First-principles data

Compound, Space group, Theory, V/N [Å³/atom], lab value
HfNb5Ta4, P4/mmm, DFT-PBEsol, 18.0, -
BrKO3, R3m, DFT (LDA), 15.2, volume = 16.95 Å³/atom (diffraction)
Ga2Mn2Si, P-3m1, SevenNet-0 (machine-learned potential), 14.1, -
O5Ru2, C2/m, BEEF-vdW, 13.1, -